Computed values

Crystal	Symmetry	Case	experiment	Functional	Remark	Result
LiVSi2O6	C2/c	(110) surface, 12.5 Å film	-	CHGNet 0.3.0 (machine-learned potential)	-	γ_surf 0.50 J m-2
hafnium rhodium germanide HfRh3Ge2	#194	niobium substitutional on hafnium, site fraction 1/6	-	r²SCAN+SOC	-	electronic DOS in a window of about ±0.4 eV centered on the Fermi energy 0.330 states/eV per atom
InAl3Sb4	R3m	Si substituting for Sb (site 1 of 4), 25% Si	-	r2SCAN	-	a-axis length 4.339 Å; unit cell dimension c 42.86 Å; average distance from the dopant site to its 4 nearest neighbors 2.593 Å; volumetric strain based on volume per atom -5.740 %
CuSnBiSe3	P21/m	(010) surface, 8.1 Å film	-	BEEF-vdW	-	valence band maximum below the vacuum level 5.17 eV
Ag-Cu compound Ag7Cu3	#123	(101) surface plane, film 8.5 angstroms in thickness	-	HISS	doubtful	work function 4.11 eV
In3AlGa2Sb6	P31m	-	-	PBEsol	-	Hill-averaged shear modulus G_H 23.65 GPa; modulus of elasticity (Hill average) 60.61 GPa; highest Γ-point phonon frequency of the simulation cell 290.0 cm^-1; enthalpy of mixing ΔH_mix from the P3m1 end members InGaSb2 and InAlSb2 1.343 meV/atom; Poisson's ratio (Voigt–Reuss–Hill average) 0.281; Vickers hardness predicted by an empirical model 3.571 GPa
beta-B3Si	-	-	band gap = 2.0 eV (diffuse reflectance)	HSE06	-	computed largest eigenvalue gap in the neighborhood of the Fermi level 2.164 eV; computed ε(lowest unoccupied) − ε(highest occupied) 2.164 eV
cubic antiperovskite Ba3OSn	-	-	a = 5.444 Å (single crystal, 295 K, single-crystal XRD)	r2SCAN	-	a-axis length 5.467 Å
cerium titanium oxide CeTi2O6	#162	-	-	PBEsol	-	average electron effective mass 3.95 m_0
Ge2I6Sr	-	neutral iodine-site vacancy (next to 1 Ge and 2 Sr) in a sheet, pure-element reservoirs, 27-atom supercell	-	GAM	doubtful: it includes the strain energy of another functional's geometry	E_f 2.37 eV
Mn2Ge	-	(10-10) film, about 14 Å thick, with Ti for the outermost Mn	-	BEEF-vdW	-	net magnetization 1.27 μ_B/atom
Pd5Ni	P4/mmm	(101) surface, 10.6 Å film	-	LDA	doubtful: it includes the strain energy of another functional's geometry	γ_surf 2.22 J m-2
aluminium	#213	(001) surface plane, film 5.2 angstroms in thickness	-	r2SCAN	-	average nearest-neighbor distance 2.678 Å; vertical distance between the film's topmost and bottommost nuclei 4.582 Å; shortest interatomic contact 2.641 Å
LiNbO3-type zinc metagermanate	#161	copper substitutional on zinc, site fraction 1/8	-	r2SCAN	-	a-axis length 5.024 Å; unit cell dimension c 13.08 Å; average distance from the dopant site to its 3 nearest neighbors 2.011 Å; volumetric strain based on volume per atom 0.024 %
Hf-Pd-Au compound HfPd2Au	#123	(110) surface plane, film 4.8 angstroms in thickness	-	MACE-MPA-0 (machine-learned potential)	-	γ_surf 1.10 J m-2
CaCu2GeS4	#121	(100) surface plane, film 5.8 angstroms in thickness	-	HSE06	-	computed E_g 2.26 eV